formula, symmetry, system, functional, remark, result, experiment
monoclinic silver manganese chromium sulfide (Ag₂MnCr₂S₆), "C2/m, no. 12", "(010) facet, slab thickness = 10.2 Å", HSE, -, total magnetic moment per atom 0.82 μB per atom, -
Fe2Pt, Fd-3m, "neutral Fe vacancy, 24-atom cell, Pt-rich", r²SCAN, -, defect formation enthalpy ΔHf 0.58 eV, -
rhombohedral CdSnSeTe, "R3m, no. 160", "2D slab, 3L", r2SCAN+D3(BJ), -, average nearest-neighbour interatomic distance 2.760 Å; thickness between the outermost atoms 21.59 Å; average layer spacing d_avg 8.211 Å, -
Ti₂InN MAX phase, -, "Mg dopant on a Ti site (MgTi), sublattice concentration 1/16", r²SCAN, -, "near-Fermi-level density of states (DOS, window half-width ≈ 0.4 eV) 0.492 states/eV per atom", -
V5Se4, I4/m, "Pb substituting for V (7-fold site), 1 in 15", vdW-DF2, -, "near-Fermi-level density of states (DOS, window half-width ≈ 0.4 eV) 0.741 states/eV per atom", -
tetragonal AgBiOSe, "P4/nmm, no. 129", -, N12, -, calculated lowest direct bandgap 0.501 eV, -
tetragonal zirconium palladium hydride (Zr₂PdH₂), "I4/mmm, no. 139", "(100) facet, slab thickness = 4.7 Å", GGA-PBEsol, -, WF 4.07 eV, -
orthorhombic Cd₂HgSeTe₂, "Cmc2₁, no. 36", -, HSE, -, formation energy from the elements -0.52 eV atom⁻¹, -
Mg4Cd6SeS3Te6, C2, -, HSE, -, enthalpy of mixing ΔH_mix from the I4̄m2 end members Mg₂Cd₃Se₂Te₃ and Mg₂Cd₃S₂Te₃ 0.523 meV per atom, -
TaPd8, I4/mmm, "(100) surface, 12.4 Å film", EAM (force field), -, specific surface energy 1.62 J/m^2, -
tetragonal Nb₂VAu₂ intermetallic, "I4/mmm, no. 139", "Mo dopant on a vanadium site (Mo_V), sublattice concentration 1/5", HSE, -, "near-Fermi-level density of states (DOS, window half-width ≈ 0.4 eV) 0.506 states/eV per atom", -
orthorhombic tungsten titanium oxide (WTiO₄), "Pmc2₁, no. 26", "(110) facet, slab thickness = 7.2 Å", DFT-LDA, -, E_vac − E_CBM 4.92 eV, -
trigonal BaSb₂O₆, "P3̄1m, no. 162", -, r²SCAN, -, mean atomic volume 15.8 Å³ per atom, "volume 15.59 Å³/atom (294 K, diffraction)"
tetragonal aluminum sulfide (Al₂S₃), "I4₁md, no. 109", -, HSE, -, calculated largest energy gap near the Fermi level 4.230 eV; calculated E_LUMO − E_HOMO 4.230 eV, "Al2S3 (α, P61): band gap 4.1 eV (300 K)"
monoclinic ordered HfS₁.₅Se₀.₅, "Pm, no. 6", -, GAM, -, hole eff. mass (directional harmonic avg.) 0.356 m₀, -
Ga2Al4P3As3, P3m1, "Hg substituting for Al (site 4 of 4), 1 in 16", GGA-PBEsol, "doubtful: the moment doesn't fit the electron count, so bands are partly filled on this k-mesh", net spin magnetization integrated over the cell 0.555 Bohr magnetons; maximum spin magnetic moment on a single atom 0.062 Bohr magnetons, -
hexagonal calcium palladium antimonide (Ca₂Pd₃Sb), "P6₃/mmc, no. 194", -, HSE12s, -, calculated bandgap 0.00 eV, -
Sc5As4Se, I4/m, "(110) surface, 6.0 Å film", DFT-LDA, -, "near-Fermi-level density of states (DOS, window half-width ≈ 0.2 eV) 0.400 states/eV per atom", -
orthorhombic lanthanum platinum phosphide (La₃Pt₃P₂), "Cmcm, no. 63", "(110) facet, slab thickness = 7.8 Å", r2SCAN+SOC, -, "near-Fermi-level density of states (DOS, window half-width ≈ 0.2 eV) 0.590 states/eV per atom", -
scheelite-type BaMoO4, I41/a, "(001) surface, 6.3 Å film", HISS, -, ionization potential 8.57 eV, -
cubic CaZn intermetallic, "Pm3̄m, no. 221", "(110) facet, slab thickness = 10.2 Å", HSE, -, WF 3.10 eV, -
cubic vanadium nickel selenide (VNi₃Se₄), "P4̄3m, no. 215", "Ta dopant on a vanadium site (Ta_V), sublattice concentration 1/4", GGA-PBEsol, -, substitution energy E_sub 0.27 eV, -
tetragonal scandium copper selenide (Sc₂CuSe₄), "I4₁/amd, no. 141", "Br dopant on a Se site (BrSe), sublattice concentration 1/16", r2SCAN+SOC, -, "near-Fermi-level density of states (DOS, window half-width ≈ 0.4 eV) 0.462 states/eV per atom", -
RbKAuSb, Ama2, "neutral Au vacancy, 32-atom cell", r2SCAN+D3(BJ), -, calculated largest energy gap near the Fermi level 1.161 eV; calculated E_LUMO − E_HOMO 0.000 eV, -
rhombohedral WPt₅ intermetallic, "R32, no. 155", -, GGA-PBEsol, -, B0 308 GPa, -
A15 Cr₃Si, -, -, BEEF-vdW, -, "near-Fermi-level density of states (DOS, window half-width ≈ 0.4 eV) 0.702 states/eV per atom", -
ZrTi4Ir, C2/m, "Hf substituting for Ti (13-fold site), 1 in 24", DFT-LDA, -, "near-Fermi-level density of states (DOS, window half-width ≈ 0.4 eV) 1.204 states/eV per atom", -
orthorhombic SrS₂O, "Aea2, no. 41", -, r²SCAN, -, calculated bandgap 1.48 eV, -
ZrNiAuAl, P-6m2, -, r²SCAN, -, a 4.254 Å; cell length c 8.388 Å, -
hexagonal lanthanum cobalt antimonide (La₃Co₃Sb), "P6₃/m, no. 176", "Ge dopant on a Sb site (GeSb), sublattice concentration 1/4", GGA-PBEsol, -, substitution energy E_sub 1.01 eV, -
TiSe2, R-3m, "sheet, 1 layer", N12, -, "near-Fermi-level density of states (DOS, window half-width ≈ 0.2 eV) 0.328 states/eV per atom", -
Zn4P6N12Se, I-43m, "neutral N vacancy, 46-atom cell", r2SCAN+D3(BJ)-ATM, -, net spin magnetization integrated over the cell 1 Bohr magnetons; maximum spin magnetic moment on a single atom 0.119 Bohr magnetons, -